Simulation summary

compound, space group, system, functional, remark, result, experiment
Ca4NiO6, R-3c, "S substituting for O, 1 in 24", DD-RSH-CAM, -, calculated maximum bandgap in the neighbourhood of the Fermi energy 3.595 eV; calculated E_LUMO − E_HOMO 3.595 eV, -
W3MoSe4Te4, #187, "neutral Mo_W (next to 3 Se and 3 Te), calculated in a cell of 48 atoms", mBEEF, -, calculated maximum bandgap in the neighbourhood of the Fermi energy 0.632 eV; calculated E_LUMO − E_HOMO 0.632 eV, -
ordered Sc0.5Al0.5N, #99, -, r2SCAN, -, calculated maximum bandgap in the neighbourhood of the Fermi energy 0.666 eV; calculated E_LUMO − E_HOMO 0.666 eV, -
Li3BrI2, #44, "Se_I, substitution level 1/18", r²SCANh, -, calculated maximum bandgap in the neighbourhood of the Fermi energy 3.563 eV; calculated E_LUMO − E_HOMO 1.702 eV; net spin magnetization integrated over the cell 1 μB; maximum atom-resolved spin moment 0.495 μB, -
beta-CuCNS, #186, "Zn_C, substitution level 1/8", HSE06, -, calculated maximum bandgap in the neighbourhood of the Fermi energy 1.550 eV; calculated E_LUMO − E_HOMO 1.331 eV; net spin magnetization integrated over the cell 2 μB; maximum atom-resolved spin moment 1.177 μB, undoped CuCNS (P63mc): band gap = 3.6 eV
lithium iridium oxide Li3IrO4, #2, -, r²SCANh, -, calculated maximum bandgap in the neighbourhood of the Fermi energy 1.829 eV; calculated E_LUMO − E_HOMO 1.829 eV; maximum atom-resolved spin moment 0.951 μB, -
Fr2PdBr6, Fm-3m, -, HSE06, -, calculated maximum bandgap in the neighbourhood of the Fermi energy 1.919 eV; calculated E_LUMO − E_HOMO 1.919 eV, -
alpha-magnesium sesquicarbide, -, "Mo_Mg, substitution level 1/16", PBEsol, doubtful: the cell isn't fully relaxed, calculated maximum bandgap in the neighbourhood of the Fermi energy 0.278 eV; calculated E_LUMO − E_HOMO 0.205 eV, -
scheelite-type barium tungstate, #88, "Zr_Ba, substitution level 1/4", DSH, -, calculated maximum bandgap in the neighbourhood of the Fermi energy 3.857 eV; calculated E_LUMO − E_HOMO 1.615 eV, -
intermetallic TiRuAl2, #216, "Zr_Ti, substitution level 1/16", HSE06, -, calculated maximum bandgap in the neighbourhood of the Fermi energy 0.814 eV; calculated E_LUMO − E_HOMO 0.814 eV, -
Sr2LaNbN4, Pmn21, "neutral La interstitial, 32-atom cell", HSE06, -, calculated maximum bandgap in the neighbourhood of the Fermi energy 1.671 eV; calculated E_LUMO − E_HOMO 0.202 eV; net spin magnetization integrated over the cell 3 μB; maximum atom-resolved spin moment 0.104 μB, -
beryllium diphosphide, #15, "Pb_P (site 1 of 5), substitution level 1/16", HSE06, -, calculated maximum bandgap in the neighbourhood of the Fermi energy 0.372 eV; calculated E_LUMO − E_HOMO 0.000 eV, -
NaPb2O6I, P21/c, -, r²SCAN+rVV10, -, calculated maximum bandgap in the neighbourhood of the Fermi energy 3.613 eV; calculated E_LUMO − E_HOMO 3.613 eV, -
ilmenite-type nickel titanate, -, "Cl_O, substitution level 1/24", N12, not the ground state, calculated maximum bandgap in the neighbourhood of the Fermi energy 0.773 eV; calculated E_LUMO − E_HOMO 0.000 eV, -
calcium vanadium oxide Ca2VO3, #12, -, MS-PBEl, -, calculated maximum bandgap in the neighbourhood of the Fermi energy 1.524 eV; calculated E_LUMO − E_HOMO 1.524 eV, -
Sr4P2ClBr, #10, "K_Sr (next to 1 Br, 2 Cl and 3 P), substitution level 1/16", HSE06, -, calculated maximum bandgap in the neighbourhood of the Fermi energy 1.380 eV; calculated E_LUMO − E_HOMO 0.401 eV; net spin magnetization integrated over the cell 1 μB; maximum atom-resolved spin moment 0.335 μB, -